First-principles data

Formula & Symmetry & System & measured & Theory & Remark & Calculated band-gap energy [eV] \\
\hline
Al$_{2}$O$_{3}$ & Cmc2$_{1}$, #36 & +1% biaxial strain in the (001) plane & unstrained Al2O3 (R-3c): band gap = 9.6 eV (XPS valence edge plus core-level electron energy loss onset) & DD-r2SCANH & - & 8.3 \\
Cs2ZnCl4 & I4/mmm & - & - & DD-r2SCANH & - & 6.8 \\
TaNb$_{3}$CN & Cm, #8 & - & - & DFT (PBEsol) & - & 0.0 \\
Al2PAs & P3m1 & +3% uniaxial strain along [0001], other dimensions held & - & EV93 & - & 2.0 \\
PtSnTe$_{3}$S & P3m1, #156 & -0.5% uniaxial strain along [11-20] & - & r2SCAN+rVV10 & - & 0.0 \\
V$_{2}$NiSi$_{2}$ & P4/mbm, #127 & on the lattice of Ti2NiSi2 & - & HSE06 hybrid DFT & - & 0.0 \\
TiCrNiAl & F$\bar{4}$3m, #216 & - & - & HSE03 & doubtful: the gap is so narrow that the bands may be crossed or inverted & 0.1 \\
LaTi$_{2}$PdRh & Fmm2, #42 & - & - & HSE06 hybrid DFT & - & 0.0 \\
PbBiO$_{2}$F & P2$_{1}$/m, #11 & - & - & HSE06 hybrid DFT & - & 3.3 \\
zeta′-Au$_{5}$Sn & - & +1.5% uniaxial strain along [0001] & unstrained Au5Sn (R32): band gap = 0 eV (a metal, no gap) & HSE06 hybrid DFT & - & 0.0 \\
BiInSe$_{3}$ & R3m, #160 & at 3 GPa & BiInSe3 (alloy, R-3m): band gap = 0.85 eV (film, optical) & Hartree-Fock & - & 5.7 \\
LiCu$_{3}$TiTe$_{4}$ & P$\bar{4}$3m, #215 & +4.5% biaxial strain in the (111) plane, other dimensions held & unstrained LiCu3TiTe4 (P-43m): band gap = 1.34 eV (powder, diffuse reflectance) & HSEsol+SOC & - & 1.7 \\
Rb2Li2ThO4 & C2/m & +2.25% biaxial strain in the (010) plane & - & HSE06 hybrid DFT & - & 4.8 \\
antifluorite Na$_{2}$Se & Fm$\bar{3}$m, #225 & - & - & PBEsol+D3(BJ) & - & 2.0 \\
epsilon-InSe & P$\bar{6}$m2, #187 & +1.2% biaxial strain in the (0001) plane & unstrained InSe (P-6m2): band gap = 1.31 eV (4 K, near-band-edge photoluminescence peak) & DFT-LDA & - & 0.0 \\
HgPbSe2 & P-4m2 & - & - & mBEEF & - & 0.4 \\